DFT results

## UCoAs2 in No. 129
PBEsol results
unit cell dimension a: 3.913 Å
unit cell dimension c: 8.809 Å
calculated density: 11.00 g/cm^3
average distance from each atom to its closest neighbor: 2.605 Å
separation of the closest pair of atoms: 2.380 Å
experiment: a = 3.962, c = 9.149 Å (diffraction)

## V7Pt in Im-3m, Al substituting for Pt, 1 in 4
r2SCAN results
unit cell dimension a: 5.979 Å
average bond length at the dopant site (8 nearest neighbors): 2.580 Å
atomic volume change ΔΩ/Ω0: 0.138 %

## Y4TaN5 in No. 79, O replacing N (O(N)) (6-fold site), site fraction 1/20
r2SCAN results
unit cell dimension a: 7.510 Å
unit cell dimension c: 4.827 Å
average bond length at the dopant site (6 nearest neighbors): 2.436 Å
atomic volume change ΔΩ/Ω0: -0.551 %

## TaIr in No. 51, vanadium replacing Ir (site 2 of 2), doped with 16.7% vanadium
r2SCAN results
unit cell dimension a: 13.79 Å
b: 2.914 Å
unit cell dimension c: 4.772 Å
average bond length at the dopant site (12 nearest neighbors): 2.869 Å
atomic volume change ΔΩ/Ω0: 0.198 %